First-principles data

| compound | symmetry | system | functional | volume per atom [Å^3/atom] | experiment |
|---|---|---|---|---|---|
| SbGaSe2Te | Cm | +1.2% uniaxial strain along [001] | PBE+D3(BJ) | 25.5 | - |
| Li$_8$HfO$_6$ | R-3, no. 148 | -1% (0001) biaxial strain | GGA-PBEsol | 8.8 | - |
| ordered Cd$_{0.5}$Hg$_{0.5}$Se | Cm, no. 8 | - | Stillinger-Weber (force field) | 27.9 | - |
| 14H-SiC | - | -1.5% (10-10) biaxial strain | Vashishta (force field) | 10.1 | unstrained SiC (P3m1): volume = 10.35 Å³/atom (diffraction) |
| Sc$_2$GaAlO$_6$ | P-6m2, no. 187 | -1.6% [0001] uniaxial strain | GGA-PBEsol | 10.6 | - |
| hexagonal-diamond Ge | P6$_3$/mmc, no. 194 | +1.6% [11-20] uniaxial strain | PET-OMat-S (machine-learned potential) | 24.2 | unstrained Ge (Fd-3m): volume = 22.63 Å³/atom (298 K, diffraction) |
| ScBN$_2$ | R3m, no. 160 | - | PET-OMat-S (machine-learned potential) | 10.2 | - |
| ordered GaTe$_{0.5}$Se$_{0.5}$ | R-3m, no. 166 | +1% (11-20) biaxial strain | PET-OMat-S (machine-learned potential) | 24.0 | - |
| Al2O3 | R3m | - | SevenNet-0 (machine-learned potential) | 9.3 | Al2O3 (R-3c): volume = 8.47 Å³/atom (diffraction) |
| InB$_2$N$_3$ | P3m1, no. 156 | -3.6% [0001] uniaxial strain | PW91 | 8.8 | - |
| RbLiTaNbO$_6$ | R3m, no. 160 | - | GGA-PBEsol | 12.8 | - |
| SiO2 | R32 | - | PBE+D3 | 16.0 | SiO2 (P3221): volume = 12.55 Å³/atom (diffraction) |
| ZrTi2NbSi8 | Pm | +1% uniaxial strain along [100] | PET-OMAD-S (machine-learned potential) | 14.7 | - |
| ordered Ge$_{1.5}$Si$_{1.5}$N$_4$ | Pm, no. 6 | - | GGA-PBEsol | 11.4 | - |
| SrZrSi$_2$ | Amm2, no. 38 | +0.5% (001) biaxial strain | PET-OMat-S (machine-learned potential) | 23.2 | - |
| Hf$_2$ZrC$_3$ | P2$_1$/m, no. 11 | - | GGA-PBEsol | 12.4 | - |